First-principles data

According to DFT-PBEsol, a (010) surface slab of cobalt ditelluride (CoTe2) (~9 Å thick, outermost Te replaced by S) has a computed energy gap of 0.00 eV.
At the HSE06@PBE level, a two-dimensional structure of 1T-tin diselenide (3L) shows a computed energy gap of 1.23 eV. Measurements on bulk SnSe2 (P-3m1) find a band gap of 1.0 eV.
At the r2SCAN+D3(BJ) level, ordered ZnZr0.5Ti0.5O3 (No. 12) shows a computed energy gap of 2.66 eV.
At the DFT-PBE level, a two-dimensional structure of SnSeS shows a computed energy gap of 1.15 eV.
At the DFT (LDA) level, a two-dimensional structure of BiSbSe2Te (No. 160) (1 ML) shows a computed energy gap of 0.69 eV. Measurements on bulk BiSbSe2Te (tetradymite solid solution, R-3m) find a band gap of 0.3 eV (77 K, scanning tunneling spectroscopy).
According to HSE06@PBE, zinc-blende AlAs (F-43m) has a computed energy gap of 2.15 eV. Experiment gives it a band gap of 2.16 eV.
At the DFT-PBE level, ordered AlP0.75Sb0.25 (No. 25) shows a computed energy gap of 0.53 eV.
At the HSE06@PBE level, B4P2AsSb (No. 25) shows a computed energy gap of 1.29 eV.